Calculated properties

Calculations on the neutral Cd vacancy (site 2 of 2) in a sheet of Cd₂AsPSe₆ (supercell of 30 atoms) with WC (remark: doubtful) yield a total magnetic moment per cell of 0.002 μ_B.
With DFT-r2SCAN, we obtain for a N substitutional on O in aluminium oxide (R3̄) (sublattice concentration 1/24) a ΔE_sub of 5.6 eV.
With RPBE, we obtain for TiMoCS (P6̄m2) a mean density of states in a window of roughly ±0.4 eV centred on E_F of 0.496 states/eV per atom.
With PET-OMAD-S (machine-learned potential), we obtain for the (110) facet of alpha-copper indium selenide (d_slab = 8.2 Å) a surface formation energy of 0.4 J m-2.
With GLLB-SC, we obtain for As4P3Br3 (Cm) a calculated minimum direct band gap of 0.865 eV.
With MACE-MPA-0 (machine-learned potential), we obtain for the neutral Ca vacancy in CaAg (Cmcm) (24-atom supercell, Ca-rich conditions) a ΔE_f of 1.9 eV.
With PET-OMAD-S+D3(BJ) (machine-learned potential), we obtain for MgZn3O4 (Cm) a mean atomic volume of 12 Å³ per atom.
With DFT-PBEsol, we obtain for the neutral Si vacancy (site 2 of 2) in GeSi₂N₄ (P2₁/m) (supercell of 28 atoms) a mean outward relaxation of the nearest neighbours around the defect of 0.101 Å and a largest displacement of a host atom of 0.191 Å.
With r²SCAN+D4, we obtain for Au₃Cu (Pm3̄m) (remark: doubtful) a mean density of states in a window of roughly ±0.2 eV centred on E_F of 0.320 states/eV per atom.
With PW91, we obtain for the (0001) facet of α-titanium (d_slab = 11.5 Å) a calculated E_g of 0.0 eV. When bulk Ti (P63/mmc) is measured, the band gap is 0 eV (a metal, no gap).
With AM05, we obtain for Ti₆Ni₁₆Ge₇ (Fm3̄m) a mean density of states in a window of roughly ±0.4 eV centred on E_F of 0.713 states/eV per atom.
Calculations on the (10-10) surface of YAl2N3 (P-3m1) (10.8 Å film) with BLYP (remark: doubtful: it includes the strain energy of another functional's geometry) yield a surface formation energy of 2.0 J m-2.
With DFT-PBE, we obtain for the (112̄0) facet of CdZnTe₂ (P3m1) (d_slab = 9.0 Å) a calculated minimum direct band gap of 1.708 eV.
Calculations on neutral interstitial In in InGa₃As₄ (P4̄m2) (supercell of 32 atoms) with BLYP yield a calculated largest spacing between adjacent energy levels near the Fermi level of 0.310 eV and a calculated HOMO-LUMO gap of 0.000 eV. Experiment gives In0.25Ga0.75As (alloy, F-43m) a band gap of 1.18 eV (film, strained on GaAs, optical measurement).
Calculations on the (001) facet of Ti₃CN₂ (Immm) (d_slab = 9.1 Å) with WC yield an E_vac − E_F of 2.8 eV.
Calculations on the (112̄0) facet of CoAg (P6̄m2) (d_slab = 9.3 Å) with DFT-PBEsol yield a net magnetic moment μ of 0.9 μB/atom.
With PBE+D3(BJ), we obtain for a 2D sheet of vanadium(IV) sulfide (P3̄m1) (thickness 1 layer) a cleaving energy of 0.6 J m-2.
Calculations on the (10-10) surface of wurtzite CdSe (P63mc) (3.7 Å film) with HSE06@PBE yield a calculated E_g of 2.5 eV. In the lab, bulk CdSe (P63mc) shows a band gap of 1.74 eV (300 K).
With optB86b-vdW, we obtain for a 2D sheet of Ge₂SSe (Pmc2₁) (3 ML) (remark: doubtful: it includes the strain energy of another functional's geometry) a cleaving energy of 0.5 J m-2.
With DFT (LDA), we obtain for a sheet of Sn2SeTe (C2/m) (2 layers) an ionisation energy of 4.5 eV.
With AM05, we obtain for yttrium monoaluminate (R3̄c) a ΔE_f of -3.5 eV atom⁻¹. Measurements on YAlO3 (perovskite, Pnma) find a formation enthalpy of -1813.4 kJ/mol, or -3.7589 eV/atom (298 K).
With r²SCAN+SOC, we obtain for the (11-20) surface of InBP2 (R3m) (9.1 Å film) an ionisation energy of 4.9 eV.
With DFT-PBE, we obtain for a neutral Te antisite on the Se site in Cd₃Zn₃TeS₂Se₃ (P31m) (36-atom simulation cell, with respect to the elemental phases) a ΔE_f of 0.4 eV.
With DFT-PBE, we obtain for a Ta substitutional on Mo in NbMoSe₄ (P6̄m2) (sublattice concentration 1/4) a mean density of states in a window of roughly ±0.4 eV centred on E_F of 0.502 states/eV per atom.
With MACE-MPA-0 (machine-learned potential), we obtain for B12GeC2 (Cm) a Hill-averaged shear modulus G_H of 129.9 GPa, an E_VRH of 321.1 GPa, a Γ-point frequency of the computational cell's topmost phonon branch of 1223 cm^-1, a Poisson's ratio (Voigt–Reuss–Hill average) of 0.236, a speed of sound (longitudinal, polycrystalline) of 10.94 km/s and a transverse acoustic velocity v_T in polycrystalline form of 6.432 km/s.
With DFT-PBEsol, we obtain for a N substitutional on O in Cu₂CaO₂ (I4₁/amd) (with 25% nitrogen) a calculated largest spacing between adjacent energy levels near the Fermi level of 0.950 eV and a calculated HOMO-LUMO gap of 0.000 eV.
With rev-vdW-DF2, we obtain for a neutral Al vacancy in AlB3N4 (Pm) (32-atom cell) (remark: doubtful: the moment doesn't fit the electron count, so bands are partly filled on this k-mesh) a total magnetic moment per cell of 0.742 μ_B and a maximum atom-resolved spin moment of 0.077 μ_B.
Calculations on HfWIr₂O₈ (Pmmm) with DFT (LDA) yield a mean atomic volume of 11 Å³ per atom.
With HSE06@PBE, we obtain for the (100) surface of monoclinic AlGaO3 (C2/m) (17.7 Å film) an electron affinity (EA) of 3.4 eV.
Calculations on berndtite (tin(IV) sulfide) (P3̄m1) with PBE+D3(BJ) yield a mean atomic volume of 23 Å³ per atom.
With DFT-r2SCAN, we obtain for the (010) facet of Pb₄SSeTe₂ (C2/m) (d_slab = 11.0 Å) an electron affinity (EA) of 4.2 eV.
Calculations on manganese thiophosphate (C2/m) with SevenNet-0 (machine-learned potential) (remark: not the ground state; doubtful: it includes the strain energy of another functional's geometry) yield a ΔE_f of -0.4 eV atom⁻¹.